Computed values

crystal & space group & method & result & measured \\
\hline
C10H30N4NiO6 & P-1 & r2SCAN+rVV10 & density-of-states mass of conduction electrons 12 m₀; 300 K effective density of conduction-band states N$_{C}$ 1e+21 per cm³; energy of the next same-spin conduction band above the lowest conduction band 0.30 eV; energy distance to the bottom of the conduction band of opposite spin 0.68 eV; effective mass of a hole (m*$_{h}$) 28 m₀; hole DOS mass m$_{dh}$ 11 m₀ & - \\
Rb2PbZn2S4 & C2/m & r2SCAN+rVV10 & density-of-states mass of conduction electrons 0.79 m₀; 300 K effective density of conduction-band states N$_{C}$ 1.8e+19 per cm³; E$_{CB2}$ − E$_{CB1}$ 0.64 eV; effective mass of a hole (m*$_{h}$) 1.2 m₀; hole DOS mass m$_{dh}$ 2.4 m₀; N$_{v}$ at 300 K 9.3e+19 per cm³ & - \\
LiLa2US6 & P21/c, no. 14 & DFT (r2SCAN) & density-of-states mass of conduction electrons 6.2 m₀; 300 K effective density of conduction-band states N$_{C}$ 3.9e+20 per cm³; energy of the next same-spin conduction band above the lowest conduction band 0.00 eV; hole DOS mass m$_{dh}$ 23 m₀; N$_{v}$ at 300 K 2.8e+21 per cm³; separation of the two highest valence bands in the VBM spin channel 0.00 eV & - \\
CsTl$_{2}$OsCl$_{8}$ & #10 & r2SCAN+rVV10 & density-of-states mass of conduction electrons 4.7 m₀; 300 K effective density of conduction-band states N$_{C}$ 2.5e+20 per cm³; energy of the next same-spin conduction band above the lowest conduction band 0.03 eV; effective mass of a hole (m*$_{h}$) 1.2 m₀; hole DOS mass m$_{dh}$ 2.6 m₀; N$_{v}$ at 300 K 1e+20 per cm³ & - \\
FeSn(BO$_{3}$)$_{2}$ & #2 & r2SCAN+U & density-of-states mass of conduction electrons 0.65 m₀; 300 K effective density of conduction-band states N$_{C}$ 1.3e+19 per cm³; energy of the next same-spin conduction band above the lowest conduction band 0.92 eV; effective mass of a hole (m*$_{h}$) 40 m₀; hole DOS mass m$_{dh}$ 18 m₀; N$_{v}$ at 300 K 2e+21 per cm³ & - \\
C13H9AgN4O3 & Cc, No. 9 & r2SCAN+rVV10 & density-of-states mass of conduction electrons 2.2 m₀; 300 K effective density of conduction-band states N$_{C}$ 8.4e+19 per cm³; E$_{CB2}$ − E$_{CB1}$ 0.51 eV; effective mass of a hole (m*$_{h}$) 30 m₀; hole DOS mass m$_{dh}$ 13 m₀; N$_{v}$ at 300 K 1.1e+21 per cm³ & - \\
Ag$_{3}$Sc$_{3}$HfTe$_{8}$ & #166 & r2SCAN+rVV10 & density-of-states mass of conduction electrons 1.0 m₀; 300 K effective density of conduction-band states N$_{C}$ 2.5e+19 per cm³; E$_{CB2}$ − E$_{CB1}$ 0.00 eV; effective mass of a hole (m*$_{h}$) 0.25 m₀; hole DOS mass m$_{dh}$ 0.56 m₀; N$_{v}$ at 300 K 1.1e+19 per cm³ & - \\
Mg2CrWO6 & P1 & r2SCAN+U & density-of-states mass of conduction electrons 4.9 m₀; 300 K effective density of conduction-band states N$_{C}$ 2.8e+20 per cm³; energy of the next same-spin conduction band above the lowest conduction band 0.17 eV; effective mass of a hole (m*$_{h}$) 3.4 m₀; hole DOS mass m$_{dh}$ 5.1 m₀; N$_{v}$ at 300 K 2.9e+20 per cm³ & - \\
C26H24MnN6O2S2 & P-1 & r2SCAN+rVV10 & density-of-states mass of conduction electrons 5.1 m₀; 300 K effective density of conduction-band states N$_{C}$ 2.9e+20 per cm³; energy of the next same-spin conduction band above the lowest conduction band 0.00 eV; hole DOS mass m$_{dh}$ 14 m₀; N$_{v}$ at 300 K 1.3e+21 per cm³; separation of the two highest valence bands in the VBM spin channel 0.50 eV & - \\
C$_{18}$H$_{28}$CuN$_{6}$O$_{10}$ & #2 & r2SCAN+rVV10 & density-of-states mass of conduction electrons 9.6 m₀; 300 K effective density of conduction-band states N$_{C}$ 7.5e+20 per cm³; energy of the next same-spin conduction band above the lowest conduction band 0.10 eV; energy distance to the bottom of the conduction band of opposite spin 0.00 eV; hole DOS mass m$_{dh}$ 10 m₀; N$_{v}$ at 300 K 8.4e+20 per cm³ & - \\
Rb$_{2}$Ac$_{2}$HfS$_{6}$ & #12 & r2SCAN+rVV10 & density-of-states mass of conduction electrons 0.85 m₀; 300 K effective density of conduction-band states N$_{C}$ 2e+19 per cm³; E$_{CB2}$ − E$_{CB1}$ 0.26 eV; effective mass of a hole (m*$_{h}$) 3.9 m₀; hole DOS mass m$_{dh}$ 6.9 m₀; N$_{v}$ at 300 K 4.5e+20 per cm³ & - \\
NaLi$_{2}$TaO$_{4}$ & #121 & DFT (r2SCAN) & density-of-states mass of conduction electrons 0.90 m₀; 300 K effective density of conduction-band states N$_{C}$ 2.1e+19 per cm³; E$_{CB2}$ − E$_{CB1}$ 0.99 eV; effective mass of a hole (m*$_{h}$) 4.1 m₀; hole DOS mass m$_{dh}$ 4.3 m₀; N$_{v}$ at 300 K 2.2e+20 per cm³ & - \\
TlCuPdCl$_{6}$ & #5 & r2SCAN+rVV10 & density-of-states mass of conduction electrons 3.3 m₀; 300 K effective density of conduction-band states N$_{C}$ 1.5e+20 per cm³; energy of the next same-spin conduction band above the lowest conduction band 0.16 eV; effective mass of a hole (m*$_{h}$) 2.5 m₀; hole DOS mass m$_{dh}$ 2.9 m₀; N$_{v}$ at 300 K 1.3e+20 per cm³ & - \\
CdPaCl6 & R-3 & r2SCAN+rVV10 & density-of-states mass of conduction electrons 2.3 m₀; 300 K effective density of conduction-band states N$_{C}$ 8.8e+19 per cm³; energy of the next same-spin conduction band above the lowest conduction band 0.21 eV; energy distance to the bottom of the conduction band of opposite spin 0.25 eV; hole DOS mass m$_{dh}$ 27 m₀; N$_{v}$ at 300 K 3.6e+21 per cm³ & - \\
CsNa$_{2}$InBr$_{6}$ & #146 & r2SCAN+rVV10 & density-of-states mass of conduction electrons 0.75 m₀; 300 K effective density of conduction-band states N$_{C}$ 1.6e+19 per cm³; E$_{CB2}$ − E$_{CB1}$ 2.49 eV; effective mass of a hole (m*$_{h}$) 5.3 m₀; hole DOS mass m$_{dh}$ 13 m₀; N$_{v}$ at 300 K 1.2e+21 per cm³ & - \\
BaHfS$_{3}$ & #148 & r2SCAN+rVV10 & density-of-states mass of conduction electrons 3.3 m₀; 300 K effective density of conduction-band states N$_{C}$ 1.5e+20 per cm³; E$_{CB2}$ − E$_{CB1}$ 0.39 eV; effective mass of a hole (m*$_{h}$) 1.4 m₀; hole DOS mass m$_{dh}$ 3.7 m₀; N$_{v}$ at 300 K 1.8e+20 per cm³ & - \\
Ca(VO)2(PO4)2·4H2O & P1 & r2SCAN+U & density-of-states mass of conduction electrons 11 m₀; 300 K effective density of conduction-band states N$_{C}$ 9.8e+20 per cm³; energy of the next same-spin conduction band above the lowest conduction band 0.00 eV; energy distance to the bottom of the conduction band of opposite spin 0.75 eV; effective mass of a hole (m*$_{h}$) 6.1 m₀; hole DOS mass m$_{dh}$ 4.9 m₀ & - \\
CaZn$_{2}$Sb$_{2}$ & #164 & r2SCAN+rVV10 & density-of-states mass of conduction electrons 0.34 m₀; 300 K effective density of conduction-band states N$_{C}$ 5.1e+18 per cm³; E$_{CB2}$ − E$_{CB1}$ 1.45 eV; effective mass of a hole (m*$_{h}$) 0.26 m₀; hole DOS mass m$_{dh}$ 0.49 m₀; N$_{v}$ at 300 K 8.5e+18 per cm³ & hole mass 0.6 mₑ (roughly, a density-of-states mass, from the Seebeck coefficient) \\
Na$_{2}$HAt & #129 & DFT (r2SCAN) & density-of-states mass of conduction electrons 0.50 m₀; 300 K effective density of conduction-band states N$_{C}$ 8.9e+18 per cm³; E$_{CB2}$ − E$_{CB1}$ 0.81 eV; effective mass of a hole (m*$_{h}$) 1.3 m₀; hole DOS mass m$_{dh}$ 1.6 m₀; N$_{v}$ at 300 K 5.1e+19 per cm³ & - \\
ordered Rb$_{0.5}$Na$_{0.5}$GaH$_{4}$ & #148 & DFT (r2SCAN) & density-of-states mass of conduction electrons 2.6 m₀; 300 K effective density of conduction-band states N$_{C}$ 1.1e+20 per cm³; E$_{CB2}$ − E$_{CB1}$ 0.46 eV; effective mass of a hole (m*$_{h}$) 2.7 m₀; hole DOS mass m$_{dh}$ 7.2 m₀; N$_{v}$ at 300 K 4.8e+20 per cm³ & - \\
LiPb$_{2}$BrCl$_{4}$ & #12 & r2SCAN+rVV10 & density-of-states mass of conduction electrons 0.42 m₀; 300 K effective density of conduction-band states N$_{C}$ 6.9e+18 per cm³; E$_{CB2}$ − E$_{CB1}$ 0.45 eV; effective mass of a hole (m*$_{h}$) 1.1 m₀; hole DOS mass m$_{dh}$ 1.1 m₀; N$_{v}$ at 300 K 2.9e+19 per cm³ & - \\
Na2MnNpCl8 & P2/m & r2SCAN+U+rVV10 & density-of-states mass of conduction electrons 8.6 m₀; 300 K effective density of conduction-band states N$_{C}$ 6.3e+20 per cm³; energy of the next same-spin conduction band above the lowest conduction band 0.00 eV; energy distance to the bottom of the conduction band of opposite spin 0.57 eV; effective mass of a hole (m*$_{h}$) 1.9 m₀; hole DOS mass m$_{dh}$ 2.7 m₀ & - \\
Cd$_{3}$(SeO$_{3}$)$_{2}$(SeO$_{4}$) & #4 & DFT (r2SCAN) & density-of-states mass of conduction electrons 1.2 m₀; 300 K effective density of conduction-band states N$_{C}$ 3.5e+19 per cm³; E$_{CB2}$ − E$_{CB1}$ 0.17 eV; effective mass of a hole (m*$_{h}$) 7.3 m₀; hole DOS mass m$_{dh}$ 7.0 m₀; N$_{v}$ at 300 K 4.6e+20 per cm³ & - \\
Cs$_{2}$KTmF$_{6}$ & #225 & DFT (r2SCAN) & density-of-states mass of conduction electrons 0.47 m₀; 300 K effective density of conduction-band states N$_{C}$ 8.2e+18 per cm³; E$_{CB2}$ − E$_{CB1}$ 1.08 eV; effective mass of a hole (m*$_{h}$) 12 m₀; hole DOS mass m$_{dh}$ 31 m₀; N$_{v}$ at 300 K 4.3e+21 per cm³ & - \\
Cs$_{2}$TiH$_{4}$F$_{10}$ & #14 & DFT (r2SCAN) & density-of-states mass of conduction electrons 31 m₀; 300 K effective density of conduction-band states N$_{C}$ 4.2e+21 per cm³; E$_{CB2}$ − E$_{CB1}$ 0.00 eV; effective mass of a hole (m*$_{h}$) 33 m₀; hole DOS mass m$_{dh}$ 19 m₀; N$_{v}$ at 300 K 2.1e+21 per cm³ & - \\
VHBrCl6 & P1 & r2SCAN+rVV10 & density-of-states mass of conduction electrons 13 m₀; 300 K effective density of conduction-band states N$_{C}$ 1.2e+21 per cm³; energy of the next same-spin conduction band above the lowest conduction band 0.00 eV; effective mass of a hole (m*$_{h}$) 3.3 m₀; hole DOS mass m$_{dh}$ 7.4 m₀; N$_{v}$ at 300 K 5.1e+20 per cm³ & - \\
C$_{9}$H$_{6}$BrNO$_{2}$ & #14 & r2SCAN+rVV10 & density-of-states mass of conduction electrons 9.6 m₀; 300 K effective density of conduction-band states N$_{C}$ 7.5e+20 per cm³; E$_{CB2}$ − E$_{CB1}$ 0.00 eV; effective mass of a hole (m*$_{h}$) 8.5 m₀; hole DOS mass m$_{dh}$ 8.7 m₀; N$_{v}$ at 300 K 6.4e+20 per cm³ & - \\
Cd(N$_{2}$H$_{5}$)$_{2}$(SO$_{4}$)$_{2}$ & #2 & r2SCAN+rVV10 & density-of-states mass of conduction electrons 0.87 m₀; 300 K effective density of conduction-band states N$_{C}$ 2e+19 per cm³; E$_{CB2}$ − E$_{CB1}$ 1.98 eV; effective mass of a hole (m*$_{h}$) 3.1 m₀; hole DOS mass m$_{dh}$ 4.4 m₀; N$_{v}$ at 300 K 2.4e+20 per cm³ & - \\
Ba$_{2}$CaC$_{6}$O$_{6}$N$_{6}$ & #148 & DFT (r2SCAN) & density-of-states mass of conduction electrons 8.6 m₀; 300 K effective density of conduction-band states N$_{C}$ 6.3e+20 per cm³; E$_{CB2}$ − E$_{CB1}$ 0.00 eV; effective mass of a hole (m*$_{h}$) 7.0 m₀; hole DOS mass m$_{dh}$ 16 m₀; N$_{v}$ at 300 K 1.6e+21 per cm³ & - \\
K$_{6}$Na$_{3}$AlSb$_{4}$ & #194 & r2SCAN+rVV10 & density-of-states mass of conduction electrons 0.27 m₀; 300 K effective density of conduction-band states N$_{C}$ 3.5e+18 per cm³; E$_{CB2}$ − E$_{CB1}$ 0.20 eV; effective mass of a hole (m*$_{h}$) 1.0 m₀; hole DOS mass m$_{dh}$ 3.1 m₀; N$_{v}$ at 300 K 1.4e+20 per cm³ & - \\
HoPO4 & I41/amd & DFT (r2SCAN) & density-of-states mass of conduction electrons 3.8 m₀; 300 K effective density of conduction-band states N$_{C}$ 1.9e+20 per cm³; E$_{CB2}$ − E$_{CB1}$ 0.05 eV; effective mass of a hole (m*$_{h}$) 3.0 m₀; hole DOS mass m$_{dh}$ 4.2 m₀; N$_{v}$ at 300 K 2.1e+20 per cm³ & - \\
Tl$_{2}$NiPdCl$_{6}$ & #225 & r2SCAN+U & density-of-states mass of conduction electrons 0.70 m₀; 300 K effective density of conduction-band states N$_{C}$ 1.5e+19 per cm³; energy of the next same-spin conduction band above the lowest conduction band 1.39 eV; energy distance to the bottom of the conduction band of opposite spin 1.51 eV; effective mass of a hole (m*$_{h}$) 0.97 m₀; hole DOS mass m$_{dh}$ 4.3 m₀ & - \\